DFT results

HSE06 hybrid DFT gives BaSr2CrF8 (110) (No. 2) (film thickness 10.6 Å) a magnetic moment of 0.33 Bohr magnetons per atom.
HLE17 gives a 2D slab of In2ZrSe3 (No. 11) (2-layer slab) a conduction band minimum below the vacuum level of 4.69 eV.
HSE06 hybrid DFT predicts that Mn2CrCGe (100) (No. 140) (film thickness 7.8 Å) has an electronic DOS in a window of about ±0.2 eV centered on the Fermi energy of 0.261 states/eV per atom, an electron spin polarization in an energy window around EF of 15.94 % and a largest atomic spin magnetic moment of 3.266 Bohr magnetons.
PET-OMAD-S (machine-learned potential) predicts that Rb2PdBr4Cl2 (101) (No. 139) (film thickness 17.6 Å) has a surface energy γ of 0.06 J/m^2.
r2SCAN meta-GGA predicts that neutral V_W in Ti3WAl2 (No. 123) (24-atom supercell, referenced to the pure elements) has a formation energy of 2.49 eV.
PBEsol+DMFT predicts that Sn_In in RhPdIn2 (No. 123) (1/16 substitution) has a maximum long-time d-shell magnetic moment in the paramagnetic phase of 0.103 Bohr magnetons and a largest unscreened (instantaneous) d-shell local moment of 1.134 Bohr magnetons.
DFT (PBEsol) gives InGa2Al2Sb5 (010) (No. 8) (film thickness 8.8 Å) a conduction band minimum below the vacuum level of 4.05 eV.
r2SCAN+SOC predicts that Ba_Cs in CsTe (No. 55) (dopant: Ba, 25%) has a net spin magnetization integrated over the cell of 0.983 Bohr magnetons, a largest atomic spin magnetic moment of 0.250 Bohr magnetons and a largest single-atom μ_orb (magnitude) of 0.029 Bohr magnetons.
PBEsol+U gives Zn3As2O8 (No. 2) a volume of 12.2 Å3/atom. In the lab, Zn3As2O8 (P21/c) shows a volume of 11.87 Å³/atom (diffraction).
r2SCAN meta-GGA predicts that Pb_Bi (next to 1 Bi, 6 Ca and 1 Zn) in Ca2Zn2Bi3 (No. 2) (1/12 substitution) has an electronic DOS in a window of about ±0.4 eV centered on the Fermi energy of 0.154 states/eV per atom.
r2SCAN meta-GGA predicts that Ge7C (Pm) has an electronic DOS in a window of about ±0.4 eV centered on the Fermi energy of 0.093 states/eV per atom.
optPBE-vdW gives Sn_Pb in FrPbF3 (No. 161) (1/6 substitution) (remark: doubtful) a substitutional energy of 0.29 eV.
DFT (PBEsol) predicts that Mn_Mo in ScMoNi6 (No. 25) (1/4 substitution) has a substitutional energy of 0.44 eV.
HSE12 gives CdIn4P4Se (11-20) (No. 160) (film thickness 8.4 Å) a computed bandgap energy of 2.16 eV.
DFT (PBEsol) predicts that the (010) surface of Y6C2NTe3 (C2/m) (11.3 Å film) has an electronic DOS in a window of about ±0.2 eV centered on the Fermi energy of 0.380 states/eV per atom.
HSE06 hybrid DFT predicts that a (11-20) film of RbNaTlBi (about 11 Å thick (on the ordered crystal's own axes)) has a conduction band minimum below the vacuum level of 2.14 eV.
r2SCAN+rVV10 gives MoSSe (Pnnm) (remark: doubtful: it includes the strain energy of another functional's geometry) an E_f of -0.90 eV per atom.
r2SCANh predicts that Ga4Al4PAs7 (No. 146) has a computed maximum gap around the Fermi energy of 0.764 eV and a computed HOMO-LUMO energy gap ΔEHL of 0.764 eV.
DFT (PBEsol) gives U2SbN2 (100) (No. 139) (film thickness 7.6 Å) a magnetic moment of 0.40 Bohr magnetons per atom.
r2SCAN meta-GGA predicts that Mn substituting for Sc in ScHfPd6 (P63/mmc) (1 in 4) has a substitutional energy of 2.27 eV.
optB88-vdW predicts that NP-LaPdSn (001) (film thickness 11.9 Å) (remark: doubtful: it includes the strain energy of another functional's geometry) has a surface energy γ of 1.36 J/m^2.
rev-vdW-DF2 gives neutral V_Ag in Sc4Au2AgGa (No. 166) (32-atom supercell, referenced to the pure elements) (remark: doubtful: it includes the strain energy of another functional's geometry) a formation energy of 1.10 eV.
r2SCAN meta-GGA gives Hf3Ni2Si4 (010) (No. 12) (film thickness 7.8 Å) a work function φ of 4.46 eV.
vdW-DF-cx gives Pb7Sn2 (No. 162) (remark: doubtful: it includes the strain energy of another functional's geometry) an E_f of -0.02 eV per atom.